[GGA-PBEsol] Mg₅In₂ (C2/m), +2% biaxial strain in the (100) plane: DOS near E_F (about ±0.4 eV) = 0.368 states/eV per atom, mean in-plane stress (negative in compression) = 1.325 GPa
[GGA-PBE] cubic perovskite potassium cobalt fluoride (remark: doubtful): DOS near E_F (about ±0.4 eV) = 0.770 states/eV per atom, maximum local spin moment = 2.484 μ_B; vs measured: ordered moment = 3.33 μB (powder, for Co, neutron diffraction)
[r2SCAN+D3(BJ)-ATM+SOC] Ti₈Mo₄CN₃ (P-3m1): DOS near E_F (about ±0.4 eV) = 0.834 states/eV per atom
[PW91] TiTaNbCo₉ (P4mm): DOS near E_F (about ±0.4 eV) = 1.093 states/eV per atom
[r2SCAN+rVV10] Pt2Ru2GeSi (R3m): DOS near E_F (about ±0.4 eV) = 0.686 states/eV per atom
[WC] CoGe₃ (P4₂/mnm): DOS near E_F (about ±0.4 eV) = 0.527 states/eV per atom
[AM05] Ti₂CN (Pmm2): DOS near E_F (about ±0.4 eV) = 0.309 states/eV per atom
[GGA-PBEsol] Nb₄Cr₄CN₃ (Amm2), +4.5% shear strain between [100] and [010]: DOS near E_F (about ±0.4 eV) = 0.418 states/eV per atom, strain energy = 20.72 meV atom⁻¹, shear stress = 13.28 GPa
[GGA-PBEsol] Mn2CuAuIn8 (P422): DOS near E_F (about ±0.4 eV) = 0.538 states/eV per atom, spin polarisation in the vicinity of the Fermi level = 1.77 %, maximum local spin moment = 3.331 μ_B
[GGA-PBEsol] WS₃ (tungsten trisulfide) (P6/mmm), at 6 GPa: DOS near E_F (about ±0.4 eV) = 0.529 states/eV per atom
[GGA-PBE] Al5BN3P3 (Cm): DOS near E_F (about ±0.4 eV) = 0.066 states/eV per atom
[GGA-PBEsol] Zr₄Nb₃N₇ (C2/m): DOS near E_F (about ±0.4 eV) = 0.363 states/eV per atom